First-principles data

- Hg₂GeSe₄ (C2): PBE0@PBE calculated band gap 1.73 eV; vs lab value: Hg2GeSe4 (I-4): band gap = 1.17 eV (powder, UV-vis diffuse reflectance)
- PtPdTe₂S₂ (Pm), ε_biax = +0.8% in the (001) plane: r²SCAN+D3(BJ) calculated band gap 0.00 eV
- SnGeO₂ (P4/nmm): DFT-LDA calculated band gap 0.72 eV
- Na2CO3 (C2/m): PBE+D3 calculated band gap 3.88 eV
- 3C-silicon carbide: DFT (PBEsol) calculated band gap 1.23 eV; vs lab value: band gap = 2.4 eV (3C, 300 K)
- Mn₂Cu₃ (C2/m), ε_biax = +1% in the (001) plane: DFT-LDA calculated band gap 0.00 eV
- Ge₂PBr, atomically thin sheet, strained -1% along both in-plane axes: r2SCAN meta-GGA calculated band gap 1.24 eV
- InAlSb2 (F-43m): DFT (PBEsol) calculated band gap 0.46 eV